## Fe2TiO5 (space group Cmc21), -3% [100] uniaxial strain
revPBE results
net magnetic moment μ: 0.00 μ_B/atom

## Mn3BN3 (space group P4/mmm)
PBEsol results
net magnetic moment μ: 1.20 μ_B/atom

## FeP (space group Pnma), fixed FeAs cell
PBE results
net magnetic moment μ: 0.00 μ_B/atom

## rutile VO2 (space group P42/mnm)
PBEsol results
net magnetic moment μ: 0.33 μ_B/atom

## PdNi3 (space group Pmmm)
revTPSS results
net magnetic moment μ: 0.59 μ_B/atom
lab value: Ni0.75Pd0.25 (alloy, Fm-3m): saturation moment per atom = 0.59 μB

## Mo2PTe2 (space group R-3m)
PBE+D3(BJ) results
net magnetic moment μ: 0.12 μ_B/atom

## Fe2Co2Pd3Ni (space group P2/m), +0.8% isotropic strain within the (001) plane
PBE results
net magnetic moment μ: 1.42 μ_B/atom

## YMn2O4 (space group C2/c)
PBE+U results
remark: not the ground state
net magnetic moment μ: 1.29 μ_B/atom